Computed values

| Compound | Space group | Functional | Volume per atom [Å³/atom] | experiment |
|---|---|---|---|---|
| Ba5F4N2 | P3m1 | HSE06 hybrid DFT | 22.8 | - |
| Au3K3Sb2 | R-3m | DFT (PBE) | 31.8 | volume = 29.83 Å³/atom (diffraction) |
| BaMn3O4 | P63mc | r2SCAN+U | 15.7 | - |
| AlCrS3 | C2 | DFT (PBE) | 17.8 | - |
| GdCu3S3 | P-31m | DFT (PBE) | 18.0 | - |
| As2LaLi2Pt2 | R-3m | r2SCAN meta-GGA | 18.2 | - |
| thorium(IV) nitride | R-3m | r2SCAN meta-GGA | 17.0 | volume = 16.94 Å³/atom (diffraction) |
| AsMgPZn2 | P3m1 | r2SCANh | 18.1 | - |
| copper molybdate | P-1 | r2SCAN meta-GGA | 16.1 | - |
| tantalum ditelluride | R-3m | r2SCAN+rVV10 | 27.6 | TaTe2 (C2/m): volume = 26.32 Å³/atom (diffraction) |
| BrClOV | C2 | r2SCAN+rVV10 | 19.9 | - |
| Na2MnGe2Se6 | I4/mcm | r2SCAN+rVV10 | 25.9 | volume = 26.19 Å³/atom (153 K, diffraction) |